Simulation summary

Mg₂ZnCu₂O₅ [Imm2, No. 44] was studied in r2SCAN+rVV10, where its atomic volume equals 11.5 Å^3/atom.
alpha-SnS was studied in PBEsol (remark: doubtful: it relaxed to a cell whose proportions differ from the given one's by over 8%), where its atomic volume equals 23.5 Å^3/atom. Experiment gives SnS (Pnma) a volume of 24.54 Å³/atom (diffraction).
rock-salt HfN [Fm-3m] (+1.6% uniaxial strain along [111]) was studied in LDA, where its atomic volume equals 11.1 Å^3/atom. Measurements on unstrained HfN (Fm-3m) find a volume of 11.53 Å³/atom (diffraction).
K2PbSb2 [Ibam] was studied in PBEsol, where its atomic volume equals 40.7 Å^3/atom.
Within HISS, In₅N₃P₂ [R3̄m, No. 166] is found to have an atomic volume of 15.2 Å^3/atom.
Ir2RhAl3 [Cmmm] (-2% biaxial strain in the (001) plane) was studied in HSE06, where its atomic volume equals 12.9 Å^3/atom.
Within SevenNet-l3i5 (machine-learned potential), MoIrGeSi [Cmmm, No. 65] is found to have an atomic volume of 14.5 Å^3/atom.
Mg2Zn3S3Te2 [R3m] (-1% uniaxial strain along [1-100]) was studied in HSE06, where its atomic volume equals 24.5 Å^3/atom.
Within LDA, TaO [P4/nmm, No. 129] (uniaxially strained by +2.4% along [001]) is found to have an atomic volume of 11.2 Å^3/atom. As measured, unstrained TaO (Fm-3m) has a volume of 10.81 Å³/atom (diffraction).
L21 NbCo₂Al (biaxially strained by +0.8% in the (001) plane) was studied in HSE06, where its atomic volume equals 13.3 Å^3/atom.
Within SevenNet-l3i5+D3(BJ) (machine-learned potential), Hf₂TiGeO₈ [C222, No. 21] is found to have an atomic volume of 12.6 Å^3/atom.
Within HISS, CsRbHOCl [P1, No. 1] (biaxially strained by +0.75% in the (001) plane) is found to have an atomic volume of 28.3 Å^3/atom.
Within LAK, BaIrRhC₂ [I4̄m2, No. 119] is found to have an atomic volume of 16.7 Å^3/atom.
PtAu₂Zn [Cmm2, No. 35] was studied in PBEsol, where its atomic volume equals 15.5 Å^3/atom.
Ir₄Ga₃Ge [P4/mmm, No. 123] was studied in HSE06, where its atomic volume equals 14.0 Å^3/atom.
Within r2SCAN, Gd3GaO6 [R3] is found to have an atomic volume of 13.5 Å^3/atom. In experiments on Gd3GaO6 (Cmc21), the volume is 13.89 Å³/atom (diffraction).